DFT results

O6 Si2 Sn1 (space group No. 21) was studied in WC, where its mean electron mass equals 1.21 electron masses.

Within DFT (PBE), the (001) surface of B20 CoSi (space group P213) (4.4 Å film) is found to have a surface energy of 1.9 J/m².

Within DFT (PBEsol), In1 N5 Sc4 (space group No. 12) is found to have a shortest distance between two atoms of 2.190 Å.

Within TPSS, a (11-20)-oriented Bi2 Mg2 Sr1 surface (space group No. 164) (9.6 Å thick layer) is found to have an ionization potential of 4.0 eV.

Within DFT (PBEsol), a (110)-oriented Al1 N1 surface (space group No. 225) (15.7 Å thick layer) is found to have an ionization potential of 4.6 eV. As measured, Al1 N1 (P63mc) has an ionisation energy of 9.5 eV (air-exposed epitaxial film, unchanged after sputter and anneal, synchrotron ARUPS).

As1 Ga2 In2 P3 (space group No. 35) was studied in GFN1-xTB (tight binding), where its elastic Debye temperature equals 284.8 K.

Chlorine substituting for carbon in C1 N1 Nb2 (space group No. 187) (1 out of 12) was studied in MACE-MPA-0 (machine-learned potential), where its substitution energy equals 0.7 eV.

Within DFT (PBE), W substituting for Ta in TaNb2N3 (space group Amm2) (11.1% W) is found to have a density of states within about 0.4 eV of the Fermi level of 0.084 states/eV per atom.

Within DFT (LDA), bismuth substituting for tungsten (site 1 of 2) in a sheet of Mo1 S6 W2 (dopant: Bi, 16.7%) (remark: doubtful: the moment doesn't fit the electron count, so bands are partly filled on this k-mesh) is found to have a net spin moment of the cell of 0.746 μB and a largest spin moment on one atom of 0.129 μB.

Within HSE03, Mo1 S1 Se1 (space group No. 187) is found to have a calculated widest gap near the Fermi level of 0.804 eV and a calculated gap between filled and empty levels of 0.804 eV. Experimentally, Mo1 S1 Se1 (P3m1) has an optical gap of 1.78 eV (film, 1 layer, 0 K, photoluminescence of the neutral exciton).

Within r²SCAN+SOC, the (110) surface of Li2AuGa (space group F-43m) (4.4 Å film) is found to have a work function of 3.2 eV.

Within DFT (LDA), Ge2Sb2Se5 (space group P-3m1) is found to have a shear modulus (Hill average) of 35.83 GPa, a Young's modulus (Hill average) of 87.40 GPa, an elastic constant C11 of 114.6 GPa, an elastic constant C12 of 27.64 GPa, an elastic constant C13 of 31.90 GPa and an elastic constant C33 of 67.68 GPa.

Within PET-OMAD-S (machine-learned potential), a (010)-oriented Ge2 N2 O1 surface (space group No. 36) (5.8 Å thick layer) is found to have a surface energy of 1.6 J/m².

Within DFT (PBEsol), Co2PdNi4 (space group C2/m) is found to have a calculated band gap of 0.0 eV.

Within HSE06@PBE, a sheet of B1 N1 (at an in-plane biaxial strain of +1.6%) is found to have an electron affinity of 1.0 eV.

A sheet of 4H-SnS$_{2}$ (3-layer) was studied in PBEsol+D3(BJ) (remark: doubtful), where its electron affinity equals 5.3 eV. In the lab, SnS2 (P-3m1) shows an electron affinity of 4.24 eV.

Within r²SCAN+D3(BJ)-ATM, a (10-10)-oriented Al1 Cu2 In1 O4 surface (space group No. 164) (8.0 Å thick layer) is found to have an electron affinity of 4.2 eV.

Au1 Co1 Si4 (space group No. 12) (-0.8% biaxial strain in the (10-10) plane, indexed on the ordered cell) was studied in DFT (PBE), where its lattice constant a equals 6.826 Å, its lattice constant b equals 3.880 Å and its lattice constant c equals 7.282 Å.

Within DFT (PBE), titanium substituting for niobium in Nb1 Sc1 Si2 (space group No. 31) (-2.4% biaxial strain in the (010) plane (indexed on the ordered cell), 12.5% Ti doping) is found to have a calculated gap between filled and empty levels of 0.000 eV.

Al3 As1 Ga3 Sb5 (space group No. 1) was studied in hybrid DFT (HSE06), where its calculated widest gap near the Fermi level equals 0.644 eV and its calculated gap between filled and empty levels equals 0.644 eV.

A sheet of Ga2 Se1 Te1 (space group No. 160) (2-layer) was studied in r²SCAN+D3(BJ) (remark: doubtful), where its electron affinity equals 3.7 eV.

Within PET-OMat-S (machine-learned potential), CdZn3S3Se (space group Cm) is found to have a volume of 22 Å³ per atom.

TaMoS4 (space group C2/m) was studied in rev-vdW-DF2, where its volume equals 19 Å³ per atom.

a (001)-oriented Co1 Ni2 Si6 surface (space group No. 71) (5.7 Å thick layer) was studied in DFT (PBEsol), where its mean distance to the nearest neighbour equals 2.298 Å, its distance between the film's outermost nuclei equals 3.794 Å and its shortest distance between two atoms equals 2.291 Å.

Within PBE+D3(BJ), a (10-10)-oriented Mg1 O2 Zn1 surface (space group No. 166) (3.5 Å thick layer) is found to have an electron affinity of 3.6 eV.

Co1 Ni1 Pt2 Si2 (space group No. 160) was studied in DFT (PBEsol), where its density of states within about 0.4 eV of the Fermi level equals 0.439 states/eV per atom.

a (11-20)-oriented Se1 Te1 Zn2 surface (space group No. 156) (8.3 Å thick layer) was studied in hybrid DFT (HSE06), where its calculated band gap equals 2.9 eV. In the lab, bulk ZnSe0.5Te0.5 (alloy, F-43m) shows a band gap of 2.3 eV.

Within DFT (PBE), a (110)-oriented Si4 Ta1 Ti1 surface (space group No. 22) (8.3 Å thick layer) is found to have a density of states within about 0.2 eV of the Fermi level of 0.529 states/eV per atom.

Within DFT (PBEsol), Ba2 La1 O6 Ta1 (space group No. 12) is found to have a volume of 16 Å³ per atom.

A sheet of Ga1 In2 S1 Se2 (space group No. 8) (1-layer) was studied in SevenNet-l3i5+D3(BJ) (machine-learned potential), where its cleavage energy equals 0.3 J/m².

Au1 Nb6 Pt1 (space group No. 200) was studied in DFT (PBE), where its volume equals 18 Å³ per atom.

The (010) surface of TiSi (space group Cmmm) (6.3 Å film) was studied in DFT (r2SCAN), where its surface energy equals 1.2 J/m².